Li$_4$Pd$_3$ [I4/mmm, No. 139]
functional: LDA
formation energy: -0.38 eV per atom

2H-SnS$_2$ [P-3m1, No. 164]
functional: r2SCAN+rVV10
lattice thermal conductivity along the most conductive direction at room temperature (BTE, r2SCAN): 16.19 W m⁻¹ K⁻¹

Ir$_5$Pt$_4$ [I4/mmm, No. 139]
functional: the Boltzmann equation for a metal (on r2SCAN's electron-phonon coupling, with PBEsol's spin-orbit correction)
electron MFP at room temperature: 3.2 nm
electron-phonon resistivity ρ$_e$-ph at room temperature: 22.96 μΩ-cm
line resistivity at 8 nm linewidth and 300 K (square cross-section, r2SCAN with any spin-orbit coupling correction): 28.8 μΩ-cm
Drude relaxation time at room temperature (r2SCAN, with any spin-orbit correction): 7.5 fs
resistivity anisotropy ρ$_{max}$/ρ$_{min}$ (r2SCAN, with any spin-orbit correction): 1.12
phonon-limited resistivity at room temperature along the most conductive direction (r2SCAN, with any spin-orbit correction): 21.36 μΩ-cm

brannerite-type ZnV$_2$O$_6$ [C2/m, No. 12]
functional: r²SCAN
incompressibility: 60 GPa
experiment: bulk modulus = 129 GPa (monoclinic ambient phase, 300 K, high-pressure synchrotron powder XRD)

ZnIn2GeN4 [I-42m]
functional: Boltzmann equation in r2SCAN
r2SCAN BTE coherent share of κ$_{lat}$ at room temperature: 0.37 %
r2SCAN Boltzmann-transport lattice thermal conductivity anisotropy (highest/lowest direction) at room temperature: 1.00
300 K lattice thermal conductivity (LTC) in the lowest-κ direction from r2SCAN Boltzmann transport calculations: 38.90 W m⁻¹ K⁻¹
⟨Γ/ω⟩ (phonon BTE, r2SCAN, 300 K): 0.76 %
mean κ$_{lat}$ at room temperature obtained by solving the phonon Boltzmann equation with r2SCAN force constants: 38.91 W m⁻¹ K⁻¹
r²SCAN κ$_l$,avg at room temperature and grain size d = 20 nm: 6.27 W m⁻¹ K⁻¹

TiBe [Pm-3m, No. 221]
functional: HSE06, intrinsic part, bands filled at 300 K
spin Hall conductivity σ$_{SH}$ from the HSE06 hybrid functional: -107 ħ/e S/cm
HSE06 spin Hall conductivity with spin polarization parallel to the spin current: 0 ħ/e S/cm

Bi$_4$O$_7$ [P-1, No. 2]
functional: r2SCAN+rVV10
mean atomic volume: 15.4 Å³/atom
experiment: volume = 15.47 Å³/atom (diffraction)

SrBe$_3$O$_4$ [P-62c, No. 190]
functional: MPB, on r2SCAN with the gap of HSE06
smallest centre-to-centre separation of a waveguide pair at λ = 1310 nm: 3505 nm